r2SCAN meta-GGA gives Al2Si2O7 [No. 11] a calculated energy band gap of 5.3 eV. HSE06 hybrid DFT gives SnTaZrSe6 [No. 8] a calculated energy band gap of 0.0 eV. HSE06 hybrid DFT gives Al4InAs4Sb [No. 119] (P = 8 GPa) a calculated energy band gap of 1.7 eV. DD-RSH-CAM predicts that C2H6Mg [No. 14] (keeping the C2H6Zn lattice) has a calculated energy band gap of 5.2 eV. HSE06 hybrid DFT predicts that GaIn3BAs5 [No. 160] has a calculated energy band gap of 0.0 eV. DSH predicts that Ta2O5 [No. 65] (shear strain of +3.6% between the [001] and [100] directions) has a calculated energy band gap of 4.7 eV. As measured, unstrained Ta2O5 (Amm2) has a band gap of 4.0 eV (powder, diffuse reflectance). optB88-vdW predicts that Al5Ru2Ti [No. 8] has a calculated energy band gap of 0.0 eV. HSE06 hybrid DFT predicts that K4Na2SbBi [No. 187] (-3.6% strain applied along the [1-100] axis) has a calculated energy band gap of 0.5 eV. HISS predicts that La4SbS7 [No. 115] (keeping the La4AsS7 lattice) has a calculated energy band gap of 0.0 eV. DFT-LDA gives Mn6O [No. 162] a calculated energy band gap of 0.0 eV. r2SCAN+rVV10 predicts that SnTi2Se6 [No. 12] has a calculated energy band gap of 0.2 eV. MS0 predicts that Ir8Mo [No. 139] has a calculated energy band gap of 0.0 eV. rSCAN predicts that Al3BNP3 [No. 8] ((010)-plane biaxial strain: +1%) has a calculated energy band gap of 0.4 eV. DD-RSH-CAM predicts that Ca3Al3Ge2NbO14 [No. 150] (keeping the Ca3Al3Si2NbO14 lattice) has a calculated energy band gap of 7.4 eV. GW (G0W0 from HSE06) gives SnCs2Cl3Br [No. 107] a calculated energy band gap of 3.1 eV. HSE06 hybrid DFT predicts that Lu8O8H7F [No. 160] (P = 15 GPa) has a calculated energy band gap of 4.4 eV. RS-DDH gives InCs2F5 [No. 123] ((001)-plane biaxial strain: -0.75%) a calculated energy band gap of 9.8 eV. GGA-PBEsol predicts that CsCdIrCl6 [P312] (on the lattice of CsMgIrCl6) has a calculated energy band gap of 2.3 eV. r2SCAN meta-GGA predicts that VFe6Ir [P4/mmm] (remark: doubtful) has a calculated energy band gap of 0.0 eV. r2SCAN meta-GGA gives Na3SeO4F [No. 140] a calculated energy band gap of 4.4 eV. PBEsol+D3(BJ) predicts that SrMgAg2In2 [P-3m1] has a calculated energy band gap of 0.0 eV. HSE06 hybrid DFT predicts that Be2Si2NAs3 [No. 5] has a calculated energy band gap of 1.4 eV. PBEsol+D3(BJ) predicts that GaAuSe2 [No. 115] has a calculated energy band gap of 0.0 eV. HSE06 hybrid DFT predicts that Ba2AlTaO6 [Fm-3m] has a calculated energy band gap of 5.2 eV.